First-principles data

- Zr₅Co₄Sb₅ (I4̄m2): DFT-r2SCAN formation energy from the elements -0.73 eV atom⁻¹
- Co₂Pt₂Zn (Immm): DFT-PBE formation energy from the elements -0.20 eV atom⁻¹
- Al₃SbSe₄ (P2₁/m): r²SCAN+rVV10 magnetic moment 0.00 Bohr magnetons per atom
- NaInS2 (R-3m): DD-RSH-CAM with spin-orbit coupling calculated Eg^dir − Eg (DD-RSH-CAM) 0.24 eV
- Ba2Mn2O5 (Cmcm): r²SCAN+U cell volume per atom 14.7 Å^3/atom
- alpha-TiNI (Pmmn): DFT-HSE06 HSE06 band gap 0.54 eV
- CrTi₂O₅ (Cmcm): DFT-PBE cell volume per atom 11.6 Å^3/atom; vs experiment: CrTi2O5 (C2/c): volume 10.37 Å³/atom (diffraction)
- EuZnF₄ (I4₁/a): DFT-r2SCAN (remark: the magnetic order is undecided) magnetic moment 1.16 Bohr magnetons per atom
- CePtSi (P63/mmc): DFT-r2SCAN crystal density 9.47 g/cm^3, formation energy with respect to competing phases 16 meV per atom, cohesive energy per atom 5.96 eV atom⁻¹, total density of states (TDOS) at EF 1.18 per eV per atom
- P₂O₂F₄ (P1̄): r²SCAN+D4 cell volume per atom 14.9 Å^3/atom
- Mn₃WO₆ (R3): DFT-HSE06 calculated minimum direct band gap 2.94 eV
- Mn₁₂F₂₃ (Pmm2): r²SCAN+U+rVV10 formation energy from the elements -2.85 eV atom⁻¹